Calculated properties

1. wurtzite ZnSe [P63mc], at 2 GPa: PBE calculated smallest direct gap 1.324 eV [observed: ZnSe (wurtzite, P63mc) at ambient pressure: band gap = 2.8 eV]
2. trigonal Bi6Te5Se [P3m1]: r²SCAN+D3(BJ) (remark: doubtful: the gap is so narrow that the bands may be crossed or inverted) calculated smallest direct gap 0.084 eV
3. Ge2SSe [Pmn21], -1.5% uniaxial strain along [100], other dimensions held: HSE06@PBE calculated smallest direct gap 1.540 eV [observed: unstrained Ge2SSe (alloy, Pnma): smallest direct gap = 1.38 eV (polarised absorption and photoreflectance)]
4. RbKTiCl6 [F-43m], +1% uniaxial strain along [001]: LDA+U calculated smallest direct gap 2.272 eV
5. Ge2SiN4 [Pm]: PBE+D3(BJ) calculated smallest direct gap 3.249 eV
6. rhombohedral Pb3HgSeTe3 [R3m]: PBEsol0 calculated smallest direct gap 1.928 eV
7. monoclinic ordered Sn0.25Ge0.25Si0.5O2 [C2], -2% biaxial strain in the (010) plane: PBE0@PBE calculated smallest direct gap 6.104 eV
8. tetragonal Pb2SnTiO6 [I4mm]: AM05 calculated smallest direct gap 2.494 eV
9. hexagonal TiSiC2 [P63mc]: HSE06 calculated smallest direct gap 1.869 eV
10. ordered GaTe0.5Se0.25S0.25, nanosheet: PBEsol calculated smallest direct gap 1.024 eV
11. alpha-cristobalite silica [P41212]: r²SCAN calculated smallest direct gap 6.139 eV [observed: SiO2 (P42/mnm): optical gap = 8.75 eV (single crystal, 290 K, optical absorption threshold)]
12. monoclinic ordered W0.75Mo0.25Se1.5Te0.5 [Pm], -1.6% biaxial strain in the (001) plane: PBE calculated smallest direct gap 0.877 eV